HSE06@PBE gives Cs2HF (#166) (+2.4% strain along [0001], no Poisson relaxation) a calculated electronic band gap of 4.09 eV.
HSE06@PBE predicts that zinc silicate-II (-0.75% (001) biaxial strain) has a calculated electronic band gap of 4.74 eV. In experiments on unstrained Zn2SiO4 (willemite, R-3), the band gap is 5.4 eV.
HSE06 gives the gadolinium gallium aluminum oxide GdGa2AlO6 (#146) a calculated electronic band gap of 5.08 eV.
HSE06@PBE predicts that a 2D sheet of Hf2ZrS2Se4 (biaxial strain ε_∥ = +1%) has a calculated electronic band gap of 1.66 eV.
PBE predicts that YScGaN3 (P3m1) has a calculated electronic band gap of 0.80 eV.
r²SCAN+D3(BJ) gives tantalum(V) oxide (Ta2O5) (#59) (-1% (100) biaxial strain) (remark: doubtful: the cell's symmetry or starting geometry may have kept it from a lower structure) a calculated electronic band gap of 2.61 eV. When unstrained Ta2O5 (Amm2) is measured, the band gap is 4.0 eV (powder, diffuse reflectance).
SCAN gives Na4Cr4PAs3 (Pmm2) (+2.4% uniaxial strain along [001]) a calculated electronic band gap of 0.00 eV.
r2SCAN predicts that the sodium lithium osmium oxide Na2LiOs2O6 (#148) has a calculated electronic band gap of 0.00 eV.
PBEsol predicts that α-tungstic oxide (#129) ((001) plane strained biaxially by -3%, remaining dimensions unchanged) has a calculated electronic band gap of 0.55 eV. Experimentally, unstrained WO3 (P21/c) has a band gap of 2.62 eV.
PBE gives HfReS2Se2 (#187) a calculated electronic band gap of 0.00 eV.
HSEsol gives the bismuth gallium aluminum nitride BiGa2AlN4 (#6) a calculated electronic band gap of 0.47 eV.
HSE06 predicts that the lead calcium titanium oxide PbCaTi2O6 (#123) has a calculated electronic band gap of 3.30 eV.